r2SCAN predicts that InS in Pnnm has a volume of 24.9 Å3/atom. When it is measured, the volume is 23.29 Å³/atom (diffraction).

rVV10 gives monoclinic HfSTe in C2/m, #12 a volume of 28.3 Å3/atom.

PET-OMat-S (machine-learned potential) predicts that rhombohedral Mg2Zn5S5Te2 in R3m, #160 has a volume of 23.6 Å3/atom.

HSE06 predicts that rhombohedral La3ScO6 in R-3, #148 has a volume of 16.4 Å3/atom.

SevenNet-0 (machine-learned potential) predicts that LiSn2Cl5 in P1 has a volume of 30.0 Å3/atom.

PET-OMat-S (machine-learned potential) gives tetragonal Ti5MoSb2 in P-4m2, #115 a volume of 17.4 Å3/atom.

HSE06+D3(BJ) gives trigonal BiSbSSe2 in P3m1, #156 a volume of 26.0 Å3/atom.

MACE-MPA-0 (machine-learned potential) predicts that tetragonal Lu4Si3GeS4 in I-42m, #121 has a volume of 18.8 Å3/atom.

PET-OMAD-S (machine-learned potential) predicts that rock-salt SnSe in Fm-3m has a volume of 26.3 Å3/atom. As measured, it has a volume of 27.27 Å³/atom (diffraction).

HSE12s+SOC predicts that cubic ScPdPtSn in F-43m, #216 has a volume of 17.5 Å3/atom.

PBEsol predicts that tetragonal Zr2Ir in I4/mmm, #139 has a volume of 18.7 Å3/atom.

r2SCAN predicts that tetragonal HfCoGa5 in P4/mmm, #123 has a volume of 15.7 Å3/atom.